First-principles data

Task: estimate the PBE+U result for zinc-blende CuCl (F-43m).
Answer: hole effective mass (harmonic mean over directions) 0.930 m0
When it is measured, the hole mass is 2 m_e (from emission band temperature shift, exciton-electron collision emission).

Task: estimate the DFT (r2SCAN) result for cubic TiC (at 3 GPa).
Answer: cell volume per atom 10.1 A^3/atom
In the lab, TiC (Fm-3m) at ambient pressure shows a volume of 10.13 Å³/atom (diffraction).

Task: estimate the DFT (LDA) result for Cu2RhCoAl4 (P4/mmm) (remark: doubtful).
Answer: density of states within about 0.2 eV of the Fermi energy 0.454 states/eV per atom

Q: What does PET-OMAD-S (machine-learned potential) give for SiO2 (P6222) (+2.4% biaxial strain in the (0001) plane)?
A: The strain energy is 6.811 meV per atom and the avg. in-plane stress (+ = tension) is 3.256 GPa.

Q: What does WC give for MnFeNi (P3m1)?
A: The density of states within about 0.2 eV of the Fermi energy is 1.282 states/eV per atom and the Fermi velocity averaged over the Fermi surface is 2.787 10⁵ m/s.

Task: estimate the DFT (r2SCAN) result for Pb4SSe3 (I4/mmm).
Answer: formation enthalpy -0.69 eV/atom

Task: estimate the DFT-PBEsol result for ZrVTi2Si4 (Cmmm).
Answer: density ρ 4.940 g cm⁻³, average nearest-neighbour interatomic distance 2.569 angstrom, a-axis length 7.338 angstrom, unit-cell parameter b 8.760 angstrom, unit-cell edge length c 3.663 angstrom and ⟨d⟩ from the V site to its 12 NNs 2.676 angstrom

Task: estimate the DFT (r2SCAN) result for Zn3PAs (Cmme).
Answer: density of states within about 0.2 eV of the Fermi energy 0.123 states/eV per atom

Task: estimate the PET-OMat-S (machine-learned potential) result for Ga3AlO6 (Cm) (+0.8% biaxial strain in the (001) plane).
Answer: cell volume per atom 10.8 A^3/atom

Q: What does DFT-PBE give for In8SeSTe6 (Cmm2) (+2% uniaxial strain along [001]) (remark: doubtful: the gap is so narrow that the bands may be crossed or inverted)?
A: The calculated min. direct gap is 0.104 eV.

Task: estimate the DFT (LDA) result for Ru3AgS3 (P63/m).
Answer: cell volume per atom 15.3 A^3/atom

Task: estimate the DFT-PBEsol result for Pb2ScNbO6 (P4/mmm).
Answer: calculated min. direct gap 1.376 eV
Experimentally, Pb2ScNbO6 (alloy, Pm-3m) has a band gap of 3.2 eV (optical absorption edge).

Q: What does DFT-PBEsol give for Sc4Te2Se (R-3m) (-3% biaxial strain in the (0001) plane)?
A: The a-axis length is 3.709 angstrom, the unit-cell edge length c is 40.06 angstrom, the density ρ is 5.364 g cm⁻³, the average nearest-neighbour interatomic distance is 2.795 angstrom, the shortest Sc nearest-neighbour distance is 2.657 angstrom and the longest center-to-vertex distance in the Sc coordination polyhedron is 3.213 angstrom.

Q: What does DFT (r2SCAN) give for Ta3V4ReO20 (Pm)?
A: The maximum site-projected spin moment is 1.200 μB.

Q: What does HSE06@PBE give for an atomically thin sheet of GeS (+0.5% biaxial strain in its plane)?
A: The calculated min. direct gap is 2.646 eV.

Task: estimate the GLLB-SC result for tetragonal PbTiO3 (P4mm) (+1.5% uniaxial strain along [001]).
Answer: calculated min. direct gap 3.925 eV